- intermetallic ZrPd2Cd in #225: PBEsol+DMFT calculated energy band gap 0.00 eV
- lanthanum palladium arsenide LaPdAs2 in #166: DFT (LDA) (remark: doubtful: it includes the strain energy of another functional's geometry) heat of formation -0.85 eV/atom
- indium aluminum phosphide In3AlP4 in #160, in the unit cell of In3AlAs4: DFT-PBEsol softest optical mode frequency at q = 0 (negative if unstable) 47.42 cm⁻¹
- intermetallic V2Pt3Zn in #123, +0.75% uniaxial deformation along [001]: PBEsol+DMFT largest long-lived d-shell local moment in the paramagnetic state 0.399 Bohr magnetons, largest instantaneous d-shell magnetic moment 1.955 Bohr magnetons, quasiparticle mass enhancement 1.372
- AgSn2Te3 in Immm, +3% uniaxial strain along [010]: rMS-RPBEl DOS near EF (about ±0.2 eV) 0.386 states/eV per atom, strain energy per atom 6.077 meV atom⁻¹, uniaxial stress (+ tensile, − compressive) 2.278 GPa
- yttrium hafnium germanide YHfGe in #129: PET-OMAD-S (machine-learned potential) (remark: without LO-TO splitting) highest Γ-point phonon frequency 186 cm⁻¹
- Hg8S6TeSe in #6: Stillinger-Weber (force field) V/N 26.4 Å^3/atom
- GaAlNAs in #17, (010)-plane biaxial strain: +2%, cell clamped out of plane: DFT-r2SCAN (remark: doubtful: the average over energy may be far from the value at the Fermi level itself, and can even change the other way) DOS near EF (about ±0.2 eV) 0.138 states/eV per atom
- LaTeO in #139: PBEsol0 calculated energy band gap 1.87 eV
- In3NPAs in #156, external pressure of 2 GPa: DFT-HSE06 DOS near EF (about ±0.2 eV) 0.075 states/eV per atom
- calcium chromium fluoride CaCrF6 in #148: DFT-PBEsol c-axis length 14.06 Å, ρ 2.711 g cm⁻³, average nearest-neighbor distance ⟨dNN⟩ 1.874 Å [experiment: a = 5.336, c = 14.153 Å (diffraction)]
- intermetallic YHfAl6 in #187: DFT-r2SCAN V/N 18.0 Å^3/atom